DFT results

| Formula | Space group | Case | Theory | Remark | Bulk modulus B0 [GPa] | expt. |
|---|---|---|---|---|---|---|
| CsTlBr3 | Pm-3m | - | PBE | - | 18 | - |
| WPtSi | Pnma | - | MACE-MPA-0 (machine-learned potential) | doubtful: it relaxed to a cell whose proportions differ from the given one's by over 8% | 249 | - |
| B2 AlRh | Pm-3m | - | optB88-vdW | - | 197 | - |
| wurtzite AlSb | P63mc | - | PBE | - | 50 | AlSb (zincblende, F-43m): bulk modulus = 58.2 GPa |
| ordered Si0.5Ge0.5 | P3m1 | - | PBE | - | 75 | - |
| ordered AlSb0.25P0.75 | P-43m | keeping the Al4AsP3 lattice | PBEsol | - | 98 | - |
| CdZn3S3Se | Cm | - | Stillinger-Weber (force field) | - | 81 | - |
| ZrGeO4 | Cmmm | - | PBEsol | - | 218 | ZrGeO4 (I41/a): bulk modulus = 238 GPa (high-pressure angle-dispersive powder X-ray diffraction) |
| Ti3NbSi8 | C222 | - | SevenNet-l3i5 (machine-learned potential) | - | 162 | - |
| VTaC2 | P-6m2 | - | MACE-MPA-0 (machine-learned potential) | - | 340 | - |
| WNbS2Se2 | P3m1 | - | rev-vdW-DF2 | - | 53 | - |
| GaAs | P63mc | on the lattice of InAs | RPBE | - | 17 | unstrained GaAs (cubic, F-43m): bulk modulus = 75 GPa |
| CoCuAl2 | P4/mmm | - | PBE | - | 150 | - |
| InScO3 | C2/m | - | SevenNet-0 (machine-learned potential) | - | 133 | - |
| WMoS2Se2 | Pm | - | GFN1-xTB (tight binding) | - | 54 | - |
| ordered ZnS0.75Se0.25 | P3m1 | - | PET-MAD-S 1.6 (machine-learned potential) | - | 71 | - |
| Li2IrCd | F-43m | - | PET-OMAD-S (machine-learned potential) | - | 87 | - |
| Ge5Si | P-3m1 | - | PET-MAD-S 1.6 (machine-learned potential) | - | 67 | - |
| ZrTa2NbN4 | Cmmm | - | SevenNet-l3i5 (machine-learned potential) | - | 307 | - |
| Ti2N2O | Cmc21 | - | SevenNet-0 (machine-learned potential) | - | 43 | - |
| Fe2CoPtNi4 | Pmm2 | - | MACE-MPA-0 (machine-learned potential) | - | 207 | - |
| Y2CoSn8 | P4/mmm | - | PBE | - | 63 | - |
| Pt | Fm-3m | - | PBEsol | - | 290 | bulk modulus = 277 GPa (equation of state from compression to 100 GPa) |
| SrTaO2Se | P4/mmm | - | PET-OMat-S (machine-learned potential) | - | 115 | - |